First-principles data

When the point defect Nb_Zr in C15 V2Zr (1 in 8) is calculated with DFT-PBEsol, the density of states within about 0.4 eV of the Fermi level is 1.615 states/eV per atom.
We ran optB86b-vdW on CuNi in P-6m2 (remark: doubtful: it includes the strain energy of another functional's geometry) and found that its energy of formation is 0.03 eV per atom.
When GeBiSbTe4 in Cm is calculated with PBE+rVV10L (remark: doubtful: it includes the strain energy of another functional's geometry), the energy of formation is -0.15 eV per atom.
We ran DFT-PBEsol on the (11-20) surface of CdZnSSe in R3m (6.1 Å film) and found that its mean distance to the nearest neighbour is 2.354 Å, its distance between the film's outermost nuclei is 4.377 Å and its shortest distance between two atoms is 2.246 Å.
We ran PET-OMat-S (machine-learned potential) on the point defect Si_Ga (site 3 of 5) in AlGa5As6 in P3m1 (1 in 15) and found that its substitution energy is 1.01 eV.
When the (010) face of ordered Ta0.5Nb0.5As0.5P0.5 in Imm2 (3.4 Å film) is calculated with revPBE, the electron affinity is 4.74 eV.
When ordered Ga0.75Al0.25N in Pmc21 is calculated with DFT-PBE, the lattice constant a is 3.195 Å, the lattice constant b is 11.06 Å, the lattice constant c is 5.194 Å, the density is 5.285 g/cm³, the mean distance to the nearest neighbour is 1.934 Å and the mean distance from Al to its 4 nearest neighbours is 1.910 Å.
We ran DFT-r2SCAN on ordered Ba0.5Ca0.5HfO3 in I-42m (remark: doubtful) and found that its hole mass (harmonic mean over directions) is 1.360 m_e.
When the point defect C_N in wurtzite aluminium nitride (under -0.5% of biaxial strain in the (0001) plane, 25% C) is calculated with PBE+D3(BJ) (remark: doubtful), the net spin moment of the cell is 0.213 μB and the largest spin moment on one atom is 0.125 μB.
We ran DFT-PBE on the (100) surface of CdMnTe2 in Pmn21 (9.2 Å film) (remark: not the ground state) and found that its surface energy is 0.23 J/m².
We ran DFT-PBE on Sc4Al3N7 in C2/m and found that its volume is 10.3 Å³ per atom.
When ordered In0.25Al0.75P0.5Sb0.5 in Pmm2 is calculated with PET-MAD-S 1.6 (machine-learned potential), the energy of formation is -0.37 eV per atom.
When Ga substituting for Si (site 3 of 5) in Si5C2Ge3 in Cm (1 in 15) is calculated with DFT-PBE, the substitution energy is 0.10 eV.
We ran PET-MAD-S 1.6 (machine-learned potential) on the (11-20) face of ordered Cd0.5Mg0.5Te in P3m1 (11.4 Å film) and found that its surface energy is 0.30 J/m².
Measurements on SnSSe (alloy, P-3m1) find a band gap of 1.59 eV (nanostructure, diffuse reflectance). We ran DFT (LDA) on a sheet of SnSSe in P3m1 (2 layers) and found that its calculated band gap is 0.74 eV.
When the (010) face of NiPtGeSi in P21/m (3.6 Å film) is calculated with DFT-PBEsol (remark: doubtful: it includes the strain energy of another functional's geometry), the surface energy is 1.25 J/m².